formula; space group; case; observed; theory; remark; conduction band minimum below the vacuum level [eV]
InGaAlAs3(100); Imm2, no. 44; d_slab = 6.2 Å; -; PBEsol+D3; -; 4.89
Bi2Se3; -; ultrathin sheet; -; PBE; -; 5.12
GaTe; -; sheet; -; WC; -; 3.63
In6TeSe3S2; -; ultrathin sheet; -; HSE06@PBE; doubtful; 4.08
Bi2SeS2; Pm, no. 6; ultrathin sheet, 2-layer slab; -; PBE+D3(BJ); doubtful; 5.45
alpha-GeSe; -; ultrathin sheet, 3-layer slab; GeSe (Pnma): electron affinity 4.27 eV (ionisation energy less the band gap); rev-vdW-DF2; -; 3.82
ordered In0.5Ga0.5Se; Cm, no. 8; ultrathin sheet, 2-layer slab; -; PBE+D3; doubtful; 4.32
InAl2PAs2(010); Cm, no. 8; d_slab = 6.1 Å; -; PBE+D4; -; 4.79
brucite (MgH2O2); -; ultrathin sheet, 5-layer slab; -; HSE06@PBE; -; 0.85
Al3As2Bi; I-4m2; (100) surface, 8.3 Å film; -; PBE; -; 4.15
NaBH4; P42/nmc; (001) surface, 14.5 Å film; -; r2SCAN; -; 0.53
GeP; C2/m, no. 12; ultrathin sheet, 2-layer slab; -; PBE0@PBE; -; 3.60
NaMgAs(001); P4/nmm, no. 129; d_slab = 14.2 Å; -; rev-vdW-DF2; -; 2.27
ordered Hf0.5Zr0.5S2; C2/m, no. 12; ultrathin sheet, number of layers: 1; -; PBE+D3(BJ); -; 5.27
WSeTe; -; neutral selenium-on-tellurium antisite defect (Se_Te) in a sheet, +1.2% in-plane biaxial strain, 36-atom supercell; -; HSE06@PBE; doubtful; 3.59
γ-GaSe; R3m, no. 160; ultrathin sheet, number of layers: 1; GaSe (phase not stated): electron affinity 3.35 eV; HSE06@PBE; -; 3.36
In2NSb; R3m; (11-20) surface, 3.9 Å film; -; PBEsol; -; 4.00
Bi6TeS5Se3; -; sheet; -; PBE; -; 5.04
CrF3(10-10); R-3c, no. 167; d_slab = 4.3 Å; -; PBEsol; -; 6.00
Hf3S4Se2; -; neutral selenium-on-sulfur antisite defect (Se_S) (site 2 of 4) in a sheet, cell size N_atoms = 27; -; MS2; -; 5.04
ordered Mg0.2Hg0.6Zn0.2Te(100); Imm2, no. 44; d_slab = 4.5 Å; -; PBEsol; -; 3.70
CuPt-type In0.5Al0.5P(11-20); -; d_slab = 6.0 Å; -; PBE+D3(BJ); -; 4.77
BAs; -; sheet; -; RPBE+D3; -; 3.99
Pb3S2Se(100); C2/m, no. 12; d_slab = 6.4 Å; -; HSE06; -; 4.17
PbCd4S5(010); C2/m, no. 12; d_slab = 7.8 Å; -; PBEsol; -; 4.21
Sc2InN3(001); Immm, no. 71; d_slab = 19.2 Å; -; LDA; -; 3.68
NbVO5(100); Pmn2_1, no. 31; d_slab = 9.3 Å; -; PBE; -; 5.08
Cd3SSe2; P-3m1; (10-10) surface, 3.4 Å film; -; optB88-vdW; -; 4.66
LaSi2TaO8(100); I-4m2, no. 119; d_slab = 10.3 Å; -; PBE; -; 3.89
In2SeS; P63mc; sheet, 3 layers; -; HSE06@PBE; doubtful; 4.32
C; Fd-3m; (110) surface, 7.5 Å film, hydrogen-capped; -; r2SCAN; -; 0.65
CuPt-ordered Al0.5Ga0.5As(11-20); -; d_slab = 8.1 Å; -; PBE; -; 4.05